Calculations on gaseous B(NMe2)2 (name: bis(dimethylamido)boron) with ωB97M-V without VV10//ωB97X-D3(BJ) yield a dipole moment of 1.56 D.
Calculations on Al2NiSc in Cmcm, No. 63 with TASK (remark: not checked against measurements) yield a ballistic conductance per area (across the (111) plane) of 0.519 ×10¹⁵ S/m² and a ballistic conductance per area (mean over all planes) of 0.465 ×10¹⁵ S/m².
With RPBE//rev-vdW-DF2, we obtain for Pt5Al3 in Pbam, No. 55 an energy of formation of -0.90 eV/atom. Experiment gives it a formation enthalpy of -0.9121 eV/atom (quoted from the de Boer and Pretorius compilations).
With harmonic transition-state theory on r2SCAN+rVV10//rev-vdW-DF2, we obtain for the reaction SiCH2CHCH2* → CH2CHCH2* + Si* on Si-terminated IrSi(011) (axes b < a < c) (remark: the same calculation in rev-vdW-DF2 missed its lab check on barriers; only an estimate, as no saddle converged) a log10 of the forward rate constant in s⁻¹ (200 °C) of 8.8, a log10 of the forward rate constant in s⁻¹ (300 °C) of 9.8, a log10 of the forward rate constant in s⁻¹ (400 °C) of 10.5 and a log10 of the backward rate constant in s⁻¹ (300 °C, per site at unit coverages) of 8.3.
With r2SCAN+rVV10 with HSE06 band edges, we obtain for C in an interstitial position (C_{i}) in cristobalite-like GeSe2 in I-42d, No. 122 (remark: a lower state may be missing; a charge may not be stable) a transition level above valence band (+2/+1) of 0.24 eV, a transition level below conduction band (+2/+1) of 2.14 eV, a transition level above valence band (+1/0) of 0.44 eV, a transition level below conduction band (+1/0) of 1.94 eV, a transition level above valence band (-1/-2) of 2.10 eV and a transition level below conduction band (-1/-2) of 0.28 eV.
With r2SCAN+rVV10, we obtain for P21/c Hf0.5Zr0.5O2 co-doped with 12.5% Y and 6.25% Ge on the cation sublattice, charge-compensated by vacancies on 3.12% of O sites (zero external stress, random alloy modelled by one Hf13Zr13Y4Ge2O62 SQS) (remark: not checked against measurements) a mean optical permittivity of 4.55.
Calculations on dicarbonyl(methylcyclopentadienyl)(nitrosyl)molybdenum adsorbed on a full inhibitor layer of acetic acid (bound by AcOH + NH2* → C2H3O2* + NH3; 4.3 per nm²), less one molecule per cell, on amorphous Si3N4 with 4.3 NH2 and 4.3 NH per 100 Å² of surface (lateral cell area 1.16 nm², under 10 Pa of gas) with transition-state theory on r2SCAN+rVV10 (remark: not checked against measurements; one patch of a glass that a learned potential made; the slab has a lower form; with estimated vibrations) yield a log10 of the equilibrium fractional coverage by the intact molecule, ignoring reactions (250 °C) of -6.5.
Calculations on the gas-phase dissociative ionization e⁻ + Ru(MeCp)(NH2) → Ru(MeCp)⁺ + NH2 + 2 e⁻ with r2SCAN-D4//ωB97X-D3(BJ) (remark: not checked against measurements) yield a thermochemical threshold energy at 0 K of 9.55 eV.